First-principles data

In the lab, CdTe (F-43m) shows a volume of 34.01 Å³/atom (diffraction). Within PET-MAD-S 1.6+D3(BJ) (machine-learned potential), wurtzite CdTe (P63mc) is found to have a mean atomic volume of 34.6 Å³/atom.
Experimentally, KF (Fm-3m) has a volume of 19.11 Å³/atom (diffraction). B1 KF was studied in PBEsol, where its mean atomic volume equals 18.6 Å³/atom.
Bi2RuFeO6 (R3) (+3% uniaxial strain along [0001]) was studied in PBE, where its mean atomic volume equals 13.0 Å³/atom.
Within PET-OMAD-S (machine-learned potential), ZrCd2 (I4/mmm) (+1.5% biaxial strain in the (001) plane) is found to have a mean atomic volume of 20.5 Å³/atom.
Within r2SCAN, Ti3MoAl8 (Imm2) (-3% biaxial strain in the (001) plane) is found to have a mean atomic volume of 14.9 Å³/atom.
As measured, CaCd2P2 (P-3m1) at ambient pressure has a volume of 22.28 Å³/atom (diffraction). CaCd2P2 (P-3m1) (at 1.5 GPa) was studied in PBEsol, where its mean atomic volume equals 21.2 Å³/atom.
RePdAgIn (F-43m) was studied in PBEsol, where its mean atomic volume equals 16.5 Å³/atom.
Within r2SCAN+D4, GaSb (R-3m) is found to have a mean atomic volume of 28.7 Å³/atom.
Experiment gives Co (Fm-3m) a volume of 11.13 Å³/atom (diffraction). β-Co was studied in revTPSS, where its mean atomic volume equals 10.5 Å³/atom.
Within MACE-MPA-0 (machine-learned potential), ZrWMo (Imma) (+0.5% biaxial strain in the (001) plane) is found to have a mean atomic volume of 18.6 Å³/atom.
Zr2AgCu3 (P3m1) was studied in PBEsol, where its mean atomic volume equals 15.9 Å³/atom.
Within PBE, MnFePtCo5 (Pmmm) (+1% uniaxial strain along [010]) is found to have a mean atomic volume of 12.0 Å³/atom.